According to r2SCAN, BaCu2S2 [I4/mmm] has a static dielectric constant of 22.7.

At the r2SCAN and HSE06 level, LuCuB5O10 [Ibam] shows a static dielectric constant of 7.0.

According to r2SCAN, LuAlO3 [No. 74] has a static dielectric constant of 29.1. In experiments on LuAlO3 (hexagonal), the static permittivity is 10 (film, accumulation capacitance).

At the r2SCAN and r2SCAN+rVV10 level, Cs2LiNbS4 [No. 2] shows a static dielectric constant of 7.1.

At the r2SCAN level, Ba2LuTaO6 [No. 225] (remark: has imaginary modes) shows a static dielectric constant of 37.9.

At the r2SCAN and HSE06 level, Cs2TcF6 [No. 164] shows a static dielectric constant of 6.1.

According to r2SCAN, RbIO3 [No. 160] has a static dielectric constant of 7.5.

According to r2SCAN and r2SCAN+rVV10, Ba5Bi3F [No. 140] has a static dielectric constant of 24.1.

At the r2SCAN level, antifluorite Na2S [No. 225] shows a static dielectric constant of 6.2. Measurements on Na2S (Fm-3m) find a static permittivity of 5.

According to r2SCAN and r2SCAN+rVV10, Cs2Te2 [No. 55] has a static dielectric constant of 8.0.

At the r2SCAN level, PbGaO(BO3) [No. 62] shows a static dielectric constant of 12.5.

According to r2SCAN+U+rVV10 and HSE06, RbCrCl3 [No. 2] has a static dielectric constant of 6.8.

At the r2SCAN level, Ba(AsF6)F [P-1] shows a static dielectric constant of 7.3.

At the r2SCAN and r2SCAN+rVV10 level, TlScTe2 [No. 166] shows a static dielectric constant of 24.7.

At the r2SCAN and PBEsol+U level, Cu2FeSiSe4 [No. 121] shows a static dielectric constant of 11.9.

According to r2SCAN, CaMgSnO4 [No. 74] has a static dielectric constant of 8.9.

At the r2SCAN and HSE06 level, AgCO3 [No. 15] shows a static dielectric constant of 10.8.

At the r2SCAN level, Cu2GaAlS4 [No. 121] shows a static dielectric constant of 8.8.

According to r2SCAN, TlC3H2S [P-1] has a static dielectric constant of 14.0.

At the r2SCAN level, K4CaU3O12 [No. 229] (remark: has imaginary modes) shows a static dielectric constant of 14.6.

At the r2SCAN level, KCa2(HPO4)(H2PO4)3·2H2O [P1] shows a static dielectric constant of 7.0.

At the r2SCAN level, Ba2ScO3F [No. 107] shows a static dielectric constant of 17.9.

At the r2SCAN and r2SCAN+rVV10 level, CsErZnSe3 [Cmcm] shows a static dielectric constant of 10.3.

According to r2SCAN and HSE06, CaRuO4 [P-1] has a static dielectric constant of 13.8.

According to r2SCAN, Ag2ZnSnS4 [No. 82] has a static dielectric constant of 9.6.

According to r2SCAN, PbCl2-type CaF2 has a static dielectric constant of 10.6. Experimentally, CaF2 (fluorite, Fm-3m) has a static permittivity of 6.505 (81 K, TE011 dielectric resonator).

According to r2SCAN and r2SCAN+rVV10, AgAlSiSe4 [I-4] has a static dielectric constant of 8.6.

According to r2SCAN+U and HSE06, Mg2Ta2VO8 [No. 15] has a static dielectric constant of 12.7.

At the r2SCAN level, Ba3Sn2 [No. 96] shows a static dielectric constant of 27.9.

At the r2SCAN level, Sr2InAlO5 [No. 36] shows a static dielectric constant of 11.2.

At the r2SCAN and r2SCAN+rVV10 level, BaAg2Te2 [No. 62] shows a static dielectric constant of 16.0.

At the r2SCAN level, CsPbPO4 [No. 62] shows a static dielectric constant of 16.3.